DFT results

Crystal	Symmetry	System	Functional	Remark	Result	experiment
BaMn2Sb2	I4/mmm, tetragonal	-	revPBE+D3	D3 may have made this false	volume 26.0 Å³/atom	-
GeLi2Zn	F-43m, cubic	-	r²SCAN0	-	lattice constant a 6.087 Å	a = 6.114 Å (diffraction)
rock-salt SrTe	Fm-3m, cubic	-	vdW-DF2	-	bulk modulus 31 GPa	bulk modulus = 40 GPa
wolframite InO4Ta	-	structure relaxed at the r²SCAN level	QSGW	-	computed band gap 6.90 eV	-